First-principles data

formula  symmetry  system  functional  remark  result  observed
Th2Cu  I4/mcm  -  PET-OMat-S (machine-learned potential)  -  softest optical mode frequency at q = 0 (negative if unstable) 12.54 cm⁻¹  -
BaSc2NbO6  R32  -  MACE-MPA-0 (machine-learned potential)  -  mean atomic volume 14 Å3/atom  -
wurtzite aluminium nitride  -  under biaxial strain of -1.5% in the (11-20) plane  PBE  without LO-TO splitting  highest Γ-point phonon frequency 725 cm⁻¹  AlN (F-43m): highest zone-centre phonon = 646 cm⁻¹ (film, infrared spectroscopic ellipsometry)
rhombohedral ordered Ba$_{0.5}$Ca$_{0.5}$TiO$_{3}$  R3m  -  MACE-MPA-0 (machine-learned potential)  -  formation energy from the elements -3.2 eV atom⁻¹  -